Calculations on Ag3BiTe4 (I-42m) with r2SCAN+rVV10 yield an incompressibility of 45 GPa.

With DFT (r2SCAN), we obtain for Al3Sr2Si (Pmm2) a volumetric mass density of 2.95 g/cc, a decomposition energy ΔEd (compound minus competing phases) of 13 meV/atom, an E_coh of 3.55 eV atom⁻¹ and an electronic density of states at the Fermi level N(EF) of 0.31 per eV per atom.

With r2SCAN+U+rVV10, we obtain for V6Cu7O19 (P-1) a volumetric mass density of 5.17 g/cc and a decomposition energy ΔEd (compound minus competing phases) of 1 meV/atom.

With r2SCAN+U, we obtain for Mn2P3O12 (R-3) (remark: the magnetic order is undecided) a maximum atomic magnetic moment μ_max of 2.63 Bohr magnetons, a μ0M of 0.06 T and an absolute DOS spin polarization at EF of 99 %.

Calculations on Bi2Hg4Rb3 (C2/m) with DFT-PBEsol yield a total magnetic moment per atom of 0.00 μB/atom.

With DD-r2SCANH with spin-orbit coupling, we obtain for GaZn2CuTe4 (I-42m) a calculated bandgap energy of 1.51 eV.

With DFT (r2SCAN), we obtain for CrYN2 (Pnma) a G of 122 GPa and an elastic modulus of 303 GPa.

With DFT (r2SCAN), we obtain for Ti4CaSr3O12 (C2) a total magnetic moment per atom of 0.00 μB/atom.

With r2SCAN+rVV10, we obtain for the (101) surface of RaBrCl (Pnma) a γ_surf of 0.41 J/m2.

With DFT (r2SCAN), we obtain for CrFeO3 (R3c) a calculated Eg (direct) of 1.39 eV. Measurements on CrFeO3 (alloy, R-3c) find a band gap of 1.67 eV (diffuse reflectance at room temperature).

With r2SCAN+rVV10, we obtain for MgNdAsO (P4/nmm) an incompressibility of 74 GPa.

Calculations on Sr3Ga2O6 (P21/c) with r2SCAN0 yield a total magnetic moment per atom of 0.00 μB/atom.

Calculations on Ni2TaTe3 (P21/m) with r2SCAN+rVV10 yield a G of 20 GPa and an elastic modulus of 51 GPa.

With DFT (r2SCAN), we obtain for Pd4Ca2Ge3 (Cmce) a volume of 18.0 Å3/atom.

With DFT (r2SCAN), we obtain for ZnCd2Se3 (Cmc21) an incompressibility of 56 GPa.

Calculations on CrB-type calcium monosilicide (Cmcm) with DFT (r2SCAN) yield a heat of formation of -0.61 eV atom⁻¹. In experiments on it, the formation enthalpy is -99.2 kJ/mol (give or take 0.023, at 298 K, from vapour pressures by Knudsen effusion).

Calculations on Mn2CoRhAs2 (Pm) with DFT (r2SCAN) yield a volume of 14.1 Å3/atom.

With DFT (r2SCAN), we obtain for quadruple perovskite SrCu3Fe4O12 (Im-3) a total magnetic moment per atom of 0.65 μB/atom.

With hybrid DFT (HSE06), we obtain for SrCa2P2 (P-3m1) a calculated Eg (direct) of 2.74 eV and a calculated band gap with SOC of 2.32 eV.

With DFT (r2SCAN), we obtain for HgBa2S3 (Pnma) an incompressibility of 44 GPa.

Calculations on Zr2TiN (Immm) with DFT (r2SCAN) yield a heat of formation of -1.04 eV atom⁻¹.

Calculations on SbAsSe3 (Pnma) with a photovoltaic cell's simulation (drift-diffusion, with HSE06's gap and AMSET on r2SCAN's bands) yield a monochromatic cell efficiency η at 638 nm of 19.2 %, a fill factor under 638 nm laser illumination of 73 %, an Isc per watt of incident laser power at 638 nm of 512 mA/W and an open-circuit voltage under 638 nm laser illumination of 0.51 V.

Calculations on diamond cubic silicon with diffusion Monte Carlo on cohesion (with LDA's fixed nodes, against r2SCAN+rVV10) yield a ΔE_coh (DMC − DFT) of -0.18 eV atom⁻¹.

With DFT (r2SCAN), we obtain for Al3TcTh2 (P63/mmc) a G of 60 GPa and an elastic modulus of 153 GPa.